Computed values

r2SCAN+rVV10 gives CsAgBr2 [Cmcm] a formation energy of -1.25 eV/atom.

r2SCAN meta-GGA gives Na2Li2Zn3S5 [R3m] a bulk modulus B0 of 49 GPa.

r2SCAN+rVV10 gives GdSc22CrTe12Se24 [Pmm2] (remark: the magnetic order is undecided) a magnetization M of 0.07 μB/atom.

r2SCAN meta-GGA gives Lu4Co7Ga [R-3m] a formation energy of -0.26 eV/atom.

DFT (PBEsol) gives CeSnGe [Cmcm] (remark: the magnetic order is undecided) a maximum on-site magnetic moment of 0.25 μ_B, a volume magnetization μ0M of 0.04 T, a magnitude of the spin polarisation P at the Fermi energy of 51 % and a min(E_non-FM) − EFM of 0.0 meV per magnetic atom.

r2SCAN meta-GGA gives Nb6Tc7Al(02-21) surface [R-3] a work function Φ of 3.95 eV.

r2SCAN+rVV10 gives indium(I) tetrafluoroborate [Pnma] a bulk modulus B0 of 23 GPa.

r2SCAN meta-GGA predicts that a neutral S vacancy in CoMnS2 [I-42d] (S-rich) has a formation energy E_f of 4.49 eV.

r2SCAN meta-GGA gives Ta4C5 [I4/m] a volume per atom of 12.0 A^3/atom.

r2SCAN meta-GGA predicts that NiGa [P6/mmm] has a volume per atom of 13.9 A^3/atom. Experimentally, NiGa (Pm-3m) has a volume of 12.02 Å³/atom (diffraction).

HSE06 hybrid DFT gives ordered Cd0.5Zn0.5O [I-42d] a formation energy of -1.26 eV/atom.

r2SCAN+rVV10 predicts that Ca3In4O9 [C2/m] has a magnetization M of 0.00 μB/atom.

r2SCAN meta-GGA gives ZrFeCo(211) surface [Imma] a surface energy per unit area of 2.33 J m⁻².

G0W0 from r2SCAN predicts that Sr3O2(OH)2 [R-3m] has a calculated Eg (G0W0) of 6.15 eV.

r2SCAN meta-GGA gives Y16AlSi11 [P-4] a formation energy of -0.77 eV/atom.

r2SCAN meta-GGA predicts that CsCu6Ge2 [P4/mmm] has a magnetization M of 0.00 μB/atom.

HSE06 hybrid DFT gives Ba4Y3H17 [R-3] a calculated band-gap energy of 3.89 eV.

r2SCAN meta-GGA gives NaTi3O2N2 [R-3m] a volume per atom of 10.0 A^3/atom.

r2SCAN+U gives VB2O4 [C2/c] a formation energy of -2.55 eV/atom.

r2SCAN+rVV10 gives rubidium bromide [Cmcm] a formation energy of -1.97 eV/atom. In experiments on RbBr (Fm-3m), the formation enthalpy is -395 kJ/mol (298 K).

r2SCAN meta-GGA predicts that LaIr6GeAs3 [P-6m2] has a volume per atom of 16.1 A^3/atom.

r2SCANh gives Na2Ba7Si2S7 [P21/m] a calculated smallest direct gap of 2.17 eV, a calculated band-gap energy (incl. SOC) of 2.13 eV, a calculated density of 3.71 g/cm³ and an energy relative to the most stable decomposition products of 40 meV per atom.

HSE06 hybrid DFT predicts that wurtzite magnesium selenide has a calculated smallest direct gap of 3.64 eV. Experimentally, MgSe (zincblende, F-43m) has a band gap of 4.0 eV.

r2SCAN meta-GGA gives Ca5Bi2O2 [Imma] a volume per atom of 24.9 A^3/atom.